According to DFT-HSE06, K2Na2HgAs2(11-20) (R-3m) (8.0 Å thick layer) has an IP of 3.39 eV. According to DFT-HSE06, Na5LiBi2O8 (Cmmm) has a photon energy at which the absorption coefficient reaches 10 μm⁻¹ of 3.058 eV, a spectral reflectance at 589 nm of 13.10 %, a n(589 nm) of 2.135, an Im(ñ) at 589 nm of 0.000, a n(193 nm) of 1.899 and an Im(ñ) at 193 nm of 0.932. At the OFR2 level, niobium incorporated on the molybdenum sublattice (Nb_Mo) in VMoO5 (P4/n) (1 out of 4) (remark: doubtful: it includes the strain energy of another functional's geometry) shows a substitutional energy of -2.17 eV. According to DFT-PBEsol, La2Ir2Ni(100) (Immm) (6.4 Å thick layer) has a work function Φ of 3.14 eV. According to DFT-PBEsol, CsKPdH4 (I-4m2) has a Voigt–Reuss–Hill shear modulus of 5.16 GPa, a VRH Young's modulus of 13.75 GPa, an elastic constant C11 of 17.34 GPa, an elastic constant C12 of 11.27 GPa and an elastic constant C13 of 9.96 GPa. According to TM, PtBi2Se(11-20) (R-3m) (5.9 Å thick layer) (remark: doubtful: it includes the strain energy of another functional's geometry) has a surface formation energy of 0.69 J m⁻². At the DFT-HSE06 level, a neutral copper vacancy (V_Cu) (next to 2 Au and 10 Cu) in AuCu3 (Pmmm) (32-atom supercell) shows a DOS near EF (about ±0.4 eV) of 0.234 states/eV per atom. At the DFT-PBEsol level, a neutral selenium vacancy (V_Se) (site 3 of 3) in a sheet of HfSnSSe3 (24-atom host supercell, chemical potentials taken from the elemental phases) shows a formation enthalpy of 0.93 eV. According to DFT-PBEsol, hR24-WB3(10-10) (R-3m) (4.5 Å thick layer) has a DOS near EF (about ±0.2 eV) of 0.364 states/eV per atom. According to mBEEF, MgFe3C (Pm-3m) has a computed band-gap energy of 0.00 eV. At the DFT-PBEsol level, hexagonal YSi2 shows an a-axis length of 4.073 Å and a cell length c of 3.887 Å. As measured, YSi2 (P6/mmm) has a = 3.83, c = 4.14 Å (diffraction). According to HISS, CaPdBN(100) (P4/nmm) (13.1 Å thick layer) has an IP of 3.32 eV. At the DFT-r2SCAN level, the (001) surface of V4SiSe8 (F-43m) (5.0 Å film) shows a computed band-gap energy of 0.29 eV. According to optPBE-vdW, Ta4Ir5Zn (P4/mmm) has a DOS near EF (about ±0.2 eV) of 0.733 states/eV per atom. According to GAM, the neutral tellurium self-interstitial (Te_i) in Ga8Te3SeS4 (P1) (32-atom host supercell, chemical potentials taken from the elemental phases) (remark: doubtful: it includes the strain energy of another functional's geometry) has a formation enthalpy of 2.89 eV. According to DD-r2SCANH, a neutral manganese vacancy (V_Mn) in Mn2FeC6N6 (P-31m) (30-atom supercell) (remark: doubtful) has a computed largest energy gap near the Fermi level of 2.707 eV.